Calculated properties

DFT (r2SCAN) predicts that tetragonal BaPdAuGe₂ [P4/nmm] (remark: metallic, and in good metals electrons carry most of the heat) has a bulk-to-shear modulus ratio of 2.52, a longitudinal sound velocity of 3.73 km/s, a transverse sound velocity of 1.90 km/s, an average sound speed v_avg of 2.13 km/s, a Debye temp. of 227 K and a minimum phonon thermal conductivity of 0.54 W/(m K).

r²SCAN+U predicts that monoclinic CeTa₃O₉ [C2/m] has a bulk-to-shear modulus ratio of 2.07, a longitudinal sound velocity of 6.13 km/s, a transverse sound velocity of 3.32 km/s, an average sound speed v_avg of 3.71 km/s, a Debye temp. of 481 K and a minimum phonon thermal conductivity of 1.4 W/(m K).

DFT (r2SCAN) predicts that orthorhombic NaAlP₂S₆ [Fdd2] has a bulk-to-shear modulus ratio of 1.68, a longitudinal sound velocity of 4.34 km/s, a transverse sound velocity of 2.50 km/s, an average sound speed v_avg of 2.78 km/s, a Debye temp. of 288 K and a minimum phonon thermal conductivity of 0.63 W/(m K).

DFT (r2SCAN) predicts that orthorhombic LaAuGa₂Al [Imm2] (remark: metallic, and in good metals electrons carry most of the heat) has a bulk-to-shear modulus ratio of 1.88, a longitudinal sound velocity of 4.38 km/s, a transverse sound velocity of 2.44 km/s, an average sound speed v_avg of 2.72 km/s, a Debye temp. of 295 K and a minimum phonon thermal conductivity of 0.69 W/(m K).

r²SCAN+U+rVV10 predicts that monoclinic Fe(H₂PO₄)₂·2H₂O [P2₁/c] has a bulk-to-shear modulus ratio of 2.00, a longitudinal sound velocity of 5.74 km/s, a transverse sound velocity of 3.14 km/s, an average sound speed v_avg of 3.51 km/s, a Debye temp. of 503 K and a minimum phonon thermal conductivity of 1.6 W/(m K).

DFT (r2SCAN) predicts that BiZrSi2O8 [I-4m2] (remark: metallic, and in good metals electrons carry most of the heat) has a bulk-to-shear modulus ratio of 2.27, a longitudinal sound velocity of 7.16 km/s, a transverse sound velocity of 3.77 km/s, an average sound speed v_avg of 4.21 km/s, a Debye temp. of 554 K and a minimum phonon thermal conductivity of 1.6 W/(m K).

DFT (r2SCAN) predicts that tetragonal VRh₆Zn [P4/mmm] (remark: metallic, and in good metals electrons carry most of the heat) has a bulk-to-shear modulus ratio of 2.16, a longitudinal sound velocity of 5.99 km/s, a transverse sound velocity of 3.20 km/s, an average sound speed v_avg of 3.58 km/s, a Debye temp. of 447 K and a minimum phonon thermal conductivity of 1.2 W/(m K).

r²SCAN+U gives Mn(NO3)2 [Pa-3] a bulk-to-shear modulus ratio of 3.28, a longitudinal sound velocity of 4.23 km/s, a transverse sound velocity of 1.97 km/s, an average sound speed v_avg of 2.22 km/s, a Debye temp. of 285 K and a minimum phonon thermal conductivity of 0.84 W/(m K).

r²SCAN+rVV10 gives orthorhombic C₆H₄KN₃O₃S [P2₁2₁2₁] a bulk-to-shear modulus ratio of 1.94, a longitudinal sound velocity of 4.27 km/s, a transverse sound velocity of 2.36 km/s, an average sound speed v_avg of 2.63 km/s, a Debye temp. of 350 K and a minimum phonon thermal conductivity of 1.0 W/(m K).

r²SCAN+U predicts that monoclinic Pb₂Mn₃(HPO₄)₂(PO₄)₂ [P2₁/c] has a bulk-to-shear modulus ratio of 2.16, a longitudinal sound velocity of 4.51 km/s, a transverse sound velocity of 2.41 km/s, an average sound speed v_avg of 2.70 km/s, a Debye temp. of 347 K and a minimum phonon thermal conductivity of 0.97 W/(m K).

r²SCAN+rVV10 predicts that tetragonal Rb₄TlBr₅ [I4/m] has a bulk-to-shear modulus ratio of 2.33, a longitudinal sound velocity of 2.58 km/s, a transverse sound velocity of 1.35 km/s, an average sound speed v_avg of 1.51 km/s, a Debye temp. of 132 K and a minimum phonon thermal conductivity of 0.25 W/(m K).

r²SCAN+rVV10 predicts that trigonal Ge₂Sb₂Te₅ has a bulk-to-shear modulus ratio of 1.40, a longitudinal sound velocity of 3.37 km/s, a transverse sound velocity of 2.04 km/s, an average sound speed v_avg of 2.25 km/s, a Debye temp. of 216 K and a minimum phonon thermal conductivity of 0.43 W/(m K). When Ge2Sb2Te5 (P-3m1) is measured, the longitudinal speed of sound is 3.3 km/s (film).